Q: What does DFT-PBE give for ordered Ta0.75Nb0.25 [Fm-3m]?
A: The mean atomic volume is 18.2 Å³ per atom.

Q: What does DFT-PBEsol give for SrMnO3 (strontium manganese oxide) [P63/mmc] (remark: not the ground state)?
A: The mean atomic volume is 12.2 Å³ per atom.

Q: What does DFT-PBEsol give for body-centered tetragonal In?
A: The mean atomic volume is 25.6 Å³ per atom.
In experiments on it, the volume is 26.02 Å³/atom (diffraction).

Task: estimate the DFT-r2SCAN result for VW3Ge2Si6 [C2/m].
Answer: mean atomic volume 13.6 Å³ per atom

Q: What does PET-OMat-S (machine-learned potential) give for HfSi2N4 [Cc]?
A: The mean atomic volume is 10.8 Å³ per atom.

Q: What does DFT-PBEsol give for BiSi2NbO8 [I-4m2]?
A: The mean atomic volume is 11.6 Å³ per atom.

Q: What does DFT (LDA) give for Ti2Te2P [R-3m]?
A: The mean atomic volume is 20.4 Å³ per atom.

Task: estimate the MACE-MPA-0 (machine-learned potential) result for PbSiC2 [P3m1].
Answer: mean atomic volume 14.6 Å³ per atom

Q: What does DFT-PBEsol give for the Pd-Au-Cu-Sn compound PdAuCuSn2 [P3m1]?
A: The mean atomic volume is 18.7 Å³ per atom.

Task: estimate the rev-vdW-DF2 result for ordered ZnSe0.25S0.75 [P-43m].
Answer: mean atomic volume 20.8 Å³ per atom

Task: estimate the SevenNet-l3i5 (machine-learned potential) result for Zr3GeO8 [P2/m].
Answer: mean atomic volume 12.4 Å³ per atom
Experimentally, Zr3GeO8 (I-42m) has a volume of 10.91 Å³/atom (diffraction).

Task: estimate the DFT-PBEsol result for RuSbS [P21/c].
Answer: mean atomic volume 18.1 Å³ per atom